DFT results

DFT (r2SCAN) predicts that ZnGeSe₃ in #148 has a computed VBM–CBM gap of 0.24 eV.

DFT-PBEsol predicts that Mg2CdZn3O6 in P3m1 (+1.6% biaxial strain in the (10-10) plane) has a min. optical phonon freq. at Γ (imag. as negative) of 55.06 cm-1.

PET-OMat-S (machine-learned potential) predicts that CsAlC₂O₆ in #148 has an elastic stiffness c44 of 14.70 GPa, a Poisson's ratio (Hill) of 0.282, a polycrystalline longitudinal sound velocity of 5.357 km/s, a transverse acoustic velocity v_T in polycrystalline form of 2.952 km/s and a Debye temperature derived from elastic moduli of 410.9 K.

MACE-MPA-0 (machine-learned potential) gives H₄SnNCl₃ in #146 an average volume per atom of 20.1 Å³/atom.

PBEsol+U gives AgCr₂BiCl₈ in #97 (remark: not the ground state) an average electron effective mass of 1.60 m0.

HSE12 gives A15 Ta3Au in Pm-3n (+1% biaxial strain in the (001) plane) an electronic density of states near the Fermi level (within about 0.2 eV) of 0.875 states/eV per atom, a strain energy per atom of 5.515 meV per atom and a mean in-plane stress σ_∥ (positive = tensile) of 4.858 GPa.

DFT-PBEsol gives In₃AlP₃As in #25 an enthalpy of formation of -0.27 eV/atom.

DFT (r2SCAN) gives Ag2HgSiO4 in Pmn21 an average volume per atom of 14.3 Å³/atom.

PET-OMAD-S (machine-learned potential) predicts that TaW₂N₃ in #155 has a Hill shear modulus of 157.0 GPa, an E_VRH of 409.7 GPa, an elastic stiffness c11 of 555.6 GPa, an elastic stiffness c12 of 205.5 GPa, an elastic stiffness c13 of 255.4 GPa and an elastic stiffness c33 of 622.2 GPa.

DFT (r2SCAN) gives MgSnBr6 in R-3 (remark: without LO-TO splitting) a highest-frequency Γ mode without LO–TO splitting of 221 cm-1.

hybrid DFT (HSE06) gives SrCaOTe in P63mc (remark: without LO-TO splitting) a highest-frequency Γ mode without LO–TO splitting of 563 cm-1.

DFT (r2SCAN) gives Sn₄S₂SeTe in #8 a hole eff. mass (directional harmonic avg.) of 0.114 m0, a Hill shear modulus of 15.17 GPa, an E_VRH of 38.41 GPa, a Poisson's ratio (Hill) of 0.266 and a polycrystalline longitudinal sound velocity of 2.948 km/s.

DFT-PBEsol gives ordered Si₀.₅Ge₀.₁₂₅Sn₀.₃₇₅ in #160 (biaxially strained by +1% in the (0001) plane) an average volume per atom of 25.7 Å³/atom.

DFT (r2SCAN) gives TaNb3AsBi3 in Pmm2 (-2.4% uniaxial strain along [010]) a first-shell Ta bond distance (max.) of 2.852 Å and an average strain perpendicular to the loading direction of 1.011 %.

WC predicts that Sr₂Y₂AgAuSe₂Te₄ in #38 (remark: doubtful: it includes the strain energy of another functional's geometry) has an enthalpy of formation of -1.31 eV/atom.

DFT-PBEsol gives Hf₃Rh₆ZnGa₂ in #71 an enthalpy of formation of -0.87 eV/atom.

QSGW predicts that K₂CdSiO₄ in #82 has a computed E_g^dir of 7.021 eV.

DFT-PBEsol predicts that BaMg₂AgAl in #107 has an electronic density of states near the Fermi level (within about 0.2 eV) of 0.803 states/eV per atom, a Hill shear modulus of 9.73 GPa, an E_VRH of 26.99 GPa, an elastic stiffness c11 of 61.93 GPa, an elastic stiffness c12 of 20.59 GPa and an elastic stiffness c13 of 37.87 GPa.

MACE-MPA-0 (machine-learned potential) gives ZnZr₂Sn in #139 an enthalpy of formation of -0.40 eV/atom.

SG4 predicts that Zr₂Sn in #65 has an average volume per atom of 21.6 Å³/atom.

hybrid DFT (HSE06) gives Sr₃SeTe₂ in #164 (with the lattice vectors of Ba₃SeTe₂) a computed E_g^dir of 2.768 eV.

DFT-PBEsol gives ordered ZnS₀.₅Se₀.₅ in #115 (biaxially strained by +2.4% in the (001) plane) (remark: doubtful: two programs disagree under PBEsol) a min. optical phonon freq. at Γ (imag. as negative) of 63.23 cm-1.

MACE-MPA-0 (machine-learned potential) predicts that Au₅Pt₃ in #123 has a min. optical phonon freq. at Γ (imag. as negative) of 28.74 cm-1.

DFT-PBEsol predicts that HfNi₂B₂ in #69 has an electronic density of states near the Fermi level (within about 0.4 eV) of 0.534 states/eV per atom.

When unstrained TiCu (P4/nmm) is measured, the volume is 14.22 Å³/atom (diffraction). GAM gives gamma-TiCu in #129 (biaxially strained by -1.2% in the (100) plane) an average volume per atom of 14.7 Å³/atom.

PET-OMAD-S (machine-learned potential) gives MoAu in P21/m an enthalpy of formation of 0.16 eV/atom.

PET-OMat-S (machine-learned potential) gives Mg3CdO4 in Pmm2 a Hill shear modulus of 47.05 GPa, an E_VRH of 124.4 GPa, a Poisson's ratio (Hill) of 0.322, a polycrystalline longitudinal sound velocity of 6.628 km/s, a transverse acoustic velocity v_T in polycrystalline form of 3.396 km/s and a Debye temperature derived from elastic moduli of 485.6 K.

PET-OMAD-S (machine-learned potential) gives ZnZr₆Sn in #187 a bulk modulus K of 100 GPa.

DFT-PBEsol predicts that TiTa₃Zr₂N₆ in #155 has a bulk modulus K of 313 GPa.

hybrid DFT (HSE06) gives PdNiAuIn in #47 (biaxially strained by -1% in the (001) plane) a computed VBM–CBM gap of 0.00 eV.

DFT (r2SCAN) gives CdSiF₆ in #148 (under biaxial strain of +2% in the (10-10) plane, other dimensions fixed) a strain energy per atom of 2.524 meV per atom and a mean in-plane stress σ_∥ (positive = tensile) of 1.555 GPa.

MACE-MPA-0 (machine-learned potential) predicts that HfRuCoSi in #216 (remark: without LO-TO splitting) has a highest-frequency Γ mode without LO–TO splitting of 273 cm-1.